{"compound": "LiNbO3-type MgTiO3", "space_group": "R3c", "method": "r2SCAN+rVV10", "V/N [Å3/atom]": 10.1, "experiment": "MgTiO3 (R-3): volume = 10.25 Å³/atom (diffraction)"}
{"compound": "Zr6FeSb", "space_group": "Fm-3m", "method": "GGA-PBE", "density [g/cc]": 7.12, "E_hull (compound itself excluded from the hull) [meV/atom]": 155, "cohesive energy [eV per atom]": 5.77, "total density of states (TDOS) at E_F [per eV per atom]": 0.98}
{"compound": "MnTcO₃", "space_group": "R3̄", "system": "double counting: following, kelvin: 600", "method": "PBEsol+DMFT at 600 K", "minimum of the magnetic-ion character at the VBM and at the CBM (DMFT, 0 if gapless or if the gap is set by a wide band) [%]": 63}
{"compound": "BaBeTiO₄", "space_group": "Cm", "method": "r²SCAN", "shear modulus μ [GPa]": 33.5, "E [GPa]": 87}
{"compound": "RbSbSe₂", "space_group": "P1̄", "method": "r2SCAN+rVV10", "V/N [Å3/atom]": 32.5}
{"compound": "Ca3BiBO3", "space_group": "P63/mmc", "method": "GGA-PBE", "density [g/cc]": 4.23, "E_hull (compound itself excluded from the hull) [meV/atom]": -25, "cohesive energy [eV per atom]": 5.29}
{"compound": "K₇Mn₂O₆Br₃", "space_group": "P6̄", "method": "r²SCAN", "maximum magnetic moment on an individual atom [μ_B]": 2.40, "saturation magnetization [T]": 0.00, "E(lowest non-FM order) − E(FM) [meV per magnetic atom]": -171}
{"compound": "MgThSnBr8", "space_group": "I-4", "method": "HSE", "calculated E_gap [eV]": 3.96}
{"compound": "Li₂SiAs₂", "space_group": "C2/c", "method": "r²SCAN", "density [g/cc]": 3.18, "cohesive energy [eV per atom]": 3.21}
{"compound": "Li₇N₂Br", "space_group": "R3̄m", "method": "r2SCAN+rVV10", "density [g/cc]": 2.09, "E_hull (compound itself excluded from the hull) [meV/atom]": 5, "cohesive energy [eV per atom]": 2.96}
{"compound": "SrFe₂Si₂O₈", "space_group": "P1", "method": "r2SCAN+U", "V/N [Å3/atom]": 13.6}
{"compound": "LiCoF4", "space_group": "I41md", "method": "r2SCAN+U", "maximum magnetic moment on an individual atom [μ_B]": 3.10, "saturation magnetization [T]": 0.00, "E(lowest non-FM order) − E(FM) [meV per magnetic atom]": -34, "experiment": "LiCoF4 (P21/c): ordered moment = 3.62 μB (for Co, at 2 K, by neutron diffraction, on a powder)"}
{"compound": "rubidium dichloroiodate (RbICl₂)", "space_group": "R3̄m", "method": "r²SCAN", "shear modulus μ [GPa]": 5, "E [GPa]": 13}
{"compound": "Nb2Se3S", "space_group": "P3m1", "method": "r2SCAN+D4", "remark": "the magnetic order is undecided", "total magnetic moment per atom [μB per atom]": 0.29}
{"compound": "Ra2TiTcO6", "space_group": "Amm2", "method": "r²SCAN", "calculated E_gap [eV]": 1.30}
{"compound": "dilithium carbonate (Li₂CO₃)", "space_group": "Cc", "method": "r²SCAN", "formation energy from the elements [eV per atom]": -1.98, "experiment": "Li2CO3 (C2/c): formation enthalpy = -1215.9 kJ/mol (298 K)"}